Calculated properties

Task: estimate the HSE06 hybrid DFT result for DyO₄W [Cmmm, #65].
Answer: atomic volume 13.1 Å³ per atom

Task: estimate the r2SCAN meta-GGA result for F₆InNaRb₂ [I4/m, #87] (+3.6% equibiaxial strain in (110)).
Answer: atomic volume 17.1 Å³ per atom

Task: estimate the MACE-MPA-0 (machine-learned potential) result for K₂NbO₆Sn [Fm3̄m, #225].
Answer: atomic volume 13.9 Å³ per atom

Q: What does MACE-MPA-0 (machine-learned potential) give for BaO₂ [Immm, #71]?
A: The atomic volume is 18.7 Å³ per atom.
Measurements on BaO2 (I4/mmm) find a volume of 16.52 Å³/atom (diffraction).

Q: What does PET-MAD-S 1.6 (machine-learned potential) give for MoCu4 [I4/mmm]?
A: The atomic volume is 12.4 Å³ per atom.

Q: What does GAM give for Ba₂O₆PSb [Fm3̄m, #225]?
A: The atomic volume is 13.7 Å³ per atom.

Task: estimate the r2SCAN meta-GGA result for Al₆Ba₂CuPd [R3̄m, #166].
Answer: atomic volume 22.8 Å³ per atom

Q: What does DFT (PBEsol) give for ordered Cs₀.₅Rb₀.₅K₀.₇₅Na₀.₂₅S [Fmm2, #42]?
A: The atomic volume is 32.6 Å³ per atom.

Q: What does WC give for NaCl-type BaTe (+0.75% equibiaxial strain in (001))?
A: The atomic volume is 42.7 Å³ per atom.
Measurements on unstrained BaTe (Fm-3m) find a volume of 42.62 Å³/atom (diffraction).

Task: estimate the PBEsol+D3(BJ) result for CCsP [R3m, #160].
Answer: atomic volume 36.6 Å³ per atom

Q: What does HSE06 hybrid DFT give for ordered Hg₀.₄Zn₀.₆S [R3m, #160]?
A: The atomic volume is 22.3 Å³ per atom.

Q: What does PET-MAD-S 1.6 (machine-learned potential) give for HfN₂TaTi₂ [Pm, #6]?
A: The atomic volume is 13.2 Å³ per atom.

Task: estimate the r2SCAN meta-GGA result for ordered AgIn₀.₅Ga₀.₅Te₂ [I4̄, #82].
Answer: atomic volume 32.4 Å³ per atom

Task: estimate the PET-OMat-S (machine-learned potential) result for BeCdSe₂ [Pmn2₁, #31].
Answer: atomic volume 22.8 Å³ per atom

Task: estimate the DFT (PBEsol) result for BiCsLi₂ [Pmmn, #59].
Answer: atomic volume 32.5 Å³ per atom

Task: estimate the DFT (PBEsol) result for FeNbTi [Imma, #74].
Answer: atomic volume 14.5 Å³ per atom